First-principles data

compound; space group; case; functional; remark; result; observed
Ti10Ta5C12; P31m; -; r2SCAN, intrinsic part, bands filled at 300 K; two meshes differ by 59; collinear spin Hall conductivity from r2SCAN with spins parallel to the spin current 50 ħ/e S/cm; -
trigonal B2S4W; P-3m1, trigonal; temperature: 300; r2SCAN+rVV10; -; "direction-averaged phonon thermal conductivity of the isotopically pure crystal at 300 K from the Boltzmann transport equation with r2SCAN 163.28 W/(m K); four-phonon scattering fraction for heat-carrying modes at 300 K from the Boltzmann transport equation with r2SCAN 4.0 %; cutoff MFP giving half of the total lattice thermal conductivity at 300 K by the BTE with the r2SCAN meta-GGA 306.2 nm"; -
orthorhombic BH6P(111); Pmn2_1, orthorhombic; -; r2SCAN+rVV10; -; specific surface energy 0.23 J m⁻²; -
monoclinic Mo3O8TaZn; P2_1, monoclinic; -; r2SCAN+U; -; bulk modulus B0 147 GPa; -
MgNb2N3; P63/mcm; -; r2SCAN, with independent particles; -; "248 nm k value of the film 1.65; thin-film refractive index (n) at λ = 248 nm 2.72"; -
hexagonal As3SiTi4; P-6m2, hexagonal; spin-orbit: if heavy; isotropic Eliashberg theory in r2SCAN; -; r2SCAN superconducting transition temperature from isotropic Eliashberg theory including any spin-orbit correction 0.0 K; -
CdBe4Te5; P-4m2; -; r2SCAN+rVV10; -; "elastic shear modulus 32 GPa; modulus of elasticity 82 GPa"; -
tetragonal Co4CrGaMnSn(111); P4/mmm, tetragonal; -; r²SCAN; -; specific surface energy 2.01 J m⁻²; -
orthorhombic FeLaO3; -; -; r2SCAN+U; -; formation energy per atom -2.85 eV/atom; formation enthalpy -1351 kJ/mol, or -2.801 eV/atom (compiled experimental thermochemistry)
cubic Au3P6Si3Sn2; I-43m, cubic; -; r2SCAN+rVV10; -; bulk modulus B0 97 GPa; -
tetragonal ordered In0.5Al0.5Sb; I-42d, tetragonal; -; HSE; -; "calculated smallest valence-to-conduction band separation at the same k-point 1.26 eV; crystallographic density Dx 5.00 g cm⁻³; E_compound − E_competing phases 2 meV per atom"; -
Sr11GaSb9; Iba2; -; r2SCAN+rVV10; -; calculated electronic band gap 1.10 eV; -
orthorhombic MgO5V2; Cmcm, orthorhombic; double counting: following, bands: r2scan, kelvin: 600, wavelength: 633; r2SCAN+DMFT at 600 K with no U on the anions; -; "energy gap of the paramagnetic state in the DFT+DMFT calculation of optical properties 1.4 eV; R(633 nm) from DMFT 14 %; DMFT-calculated linear absorption coefficient for 633 nm light 5.8 per μm; photon energy at α = 5 × 10⁴ cm⁻¹ for an insulator in DMFT 1.9 eV; solar absorptance αs of a 200 nm thick film (DMFT) 34 %"; -
orthorhombic CuO5Sc3; Pbam, orthorhombic; -; r2SCAN+U; -; formation energy per atom -3.21 eV/atom; -
LiYF4; I41/a; temperature: 100; HSE; -; "largest eigenvalue of the κl tensor at 100 K (HSE06 + BTE) 32.22 W/(m K); isotropic average of κl at 100 K in the absence of isotopic disorder (HSE06 Boltzmann transport calculation) 28.27 W/(m K); 4ph share of the total scattering rate of heat-carrying phonons at 100 K (HSE06 phonon BTE) 1.0 %; cutoff MFP giving half of the total lattice thermal conductivity at 100 K by the BTE with the HSE06 hybrid functional 263.6 nm; lattice contribution to the a-axis thermal conductivity at 100 K (HSE06 + BTE) 26.23 W/(m K); HSE06-BTE κl ∥ b at 100 K 26.23 W/(m K)"; -
YZr2N3; I4/mmm; -; r²SCAN; -; lowest principal value of ρe-ph at 300 K from r2SCAN with any correction for spin-orbit interaction 21.05 μΩ cm; -
orthorhombic Cu2O11Ta4(110); C222_1, orthorhombic; -; r2SCAN+U; -; specific surface energy 1.18 J m⁻²; -
In4GeS4; Pa-3; -; r2SCANh; -; "electronic contribution to the dielectric constant 6.99; lowest optical phonon frequency at Γ 45 cm^-1; max. Gamma-point phonon frequency (incl. LO/TO splitting) 336 cm^-1"; -
In11S16; R-3m; -; linear response in r2SCAN; -; electron-phonon mass enhancement parameter λ at the r2SCAN level 0.50; -
K2Ti4O9; C2/m; temperature: 300; r2SCAN+U; -; c-axis lattice thermal conductivity at 300 K from the Boltzmann transport equation with r2SCAN+U 2.20 W/(m K); -
CaMn4O5; I4/m; -; r2SCAN+U, quasi-harmonic to first order; -; "αV/3 (300 K, r2SCAN+U) 13.7 ppm/K; mean αL (r²SCAN+U, 300–1000 K) 15.0 ppm/K; average Grüneisen parameter at 300 K (r2SCAN+U) 1.94; r2SCAN+U thermal pressure coefficient at 300 K 5.92 MPa/K"; -
triclinic CuO8V3; P-1, triclinic; -; GGA-PBEsol; -; "elastic shear modulus 28 GPa; modulus of elasticity 74 GPa"; -
tetragonal GeSc2Se2; P4/nmm, tetragonal; -; r²SCAN; -; mean atomic volume 20.8 Å^3/atom; -
orthorhombic B4MgSc; Cmmm, orthorhombic; -; r²SCAN; -; "crystallographic density Dx 3.13 g cm⁻³; cohesive energy per atom 5.51 eV/atom; N(EF) 0.14 per eV per atom"; -
orthorhombic AgAsGa2S2; Pnnm, orthorhombic; -; r²SCAN; -; formation energy per atom -0.54 eV/atom; -
orthorhombic AuGaTe2; Ibam, orthorhombic; -; HSE; -; formation energy per atom -0.34 eV/atom; -
orthorhombic FeO4Sb; Pbcn, orthorhombic; -; r2SCAN+U; -; "maximum atomic magnetic moment μ_max 4.05 Bohr magnetons; net magnetization 0.00 T; E(lowest non-FM order) − E(FM) -89 meV per magnetic atom"; -
triclinic CaCo6O12; P-1, triclinic; temperature: 300; r2SCAN+U; without scattering by spins; "r2SCAN+U Boltzmann-transport lattice thermal conductivity κl along the highest-κ direction at 300 K 43.05 W/(m K); κl,avg (300 K, isotopically pure, BTE, r²SCAN+U) 28.58 W/(m K); lattice thermal conductivity along the a axis at 300 K from the Boltzmann transport equation with r2SCAN+U 42.94 W/(m K); r2SCAN+U phonon thermal conductivity in the b direction at 300 K from the Boltzmann transport equation 39.24 W/(m K); c-axis lattice thermal conductivity at 300 K from the Boltzmann transport equation with r2SCAN+U 17.16 W/(m K)"; -
CrNbO4; C2/m; -; PBEsol+U; -; static dielectric constant ε0 13.9; CrNbO4 (P42/mnm): static permittivity 22 (ceramic, at 4 GHz)
rhombohedral Lu6MoO12; -; -; r²SCAN; -; "pressure coefficient of the mean refractive index 3.09 10⁻³ per GPa; largest stress-optical coefficient 6.23 per TPa; maximum acousto-optical figure of merit n⁶p²/(ρv³) for longitudinal sound waves 2.14 10⁻¹⁵ s³/kg; maximum n⁷p²/(ρv) for Brillouin scattering 111 10⁻⁹ m² s/kg"; -
tetragonal Nb4Zr; I4/m, tetragonal; -; r²SCAN; -; mean atomic volume 19.0 Å^3/atom; -
triclinic Ca2O16Zr7; P-1, triclinic; -; r²SCAN; -; "elastic shear modulus 88 GPa; modulus of elasticity 229 GPa"; -